MACE-MPA-0 (machine-learned potential) gives tetragonal BaPbO3 (No. 140) ((100) biaxial strain, ε = -1%) a total energy per atom referenced to zero strain of 1.909 meV per atom and a ⟨σ_∥⟩ (tension positive) of -1.896 GPa. hybrid DFT (HSE06) predicts that AgZnSbO4 (I-4) (on the lattice of AgZnAsO4) has a calculated E_g of 1.70 eV. PBEsol+DMFT gives TiAu2Zn (No. 225) a maximum dynamically screened moment of a d shell in the paramagnetic state of 0.229 μ_B, a highest instantaneous on-site magnetic moment of the d electrons of 1.702 μ_B and a QP mass enhancement of 1.208. rVV10 gives PH2F3 (No. 63) (1 GPa) an atomic volume of 10.6 Å³/atom. PBE0-1/3 gives K2CaMgF6 (Fm-3m) a calculated minimum vertical band gap of 10.70 eV. PET-MAD-S 1.6+D3(BJ) (machine-learned potential) gives Te4Sb3AsBr4 (No. 8) (with the lattice vectors of Te4Sb3AsI4) (remark: without LO-TO splitting) a highest-frequency Γ mode without LO–TO splitting of 193 cm^-1. DFT (r2SCAN) predicts that Nb2CuSi2 (No. 71) has an electron-phonon coupling constant λ of 0.375 and an electron mean free path at 300 K of 6.225 nm. DFT (r2SCAN) predicts that Sr2AlNbO6 (Fm-3m) (+1.5% uniaxial strain along [111]) has an a-axis length of 7.810 Å, a crystal density of 5.455 g cm⁻³, an avg. NN distance r_NN of 2.091 Å, a shortest Sr nearest-neighbour distance of 2.745 Å, a distance from Sr to its farthest first-shell neighbor of 2.786 Å and a strain averaged over the two transverse directions of -0.318 %. As measured, unstrained Sr2AlNbO6 (Fm-3m) has a = 7.786 Å (experimental cell edge). SOGGA predicts that EuGe2-type BaSi2 ((10-10) biaxial strain, ε = -0.75%) has a lowest optical-branch frequency at the BZ center (negative for an imaginary mode) of 151.1 cm^-1. DFT-PBEsol gives HgZn5S6 (No. 156) a CBM effective mass of 0.15 m0. r²SCAN-L gives MnFe2Ni (No. 139) ((001) biaxial strain, ε = +2%) a calculated E_g of 0.00 eV. HSE12s predicts that Rh7Sn (Fm-3m) has an atomic volume of 14.0 Å³/atom.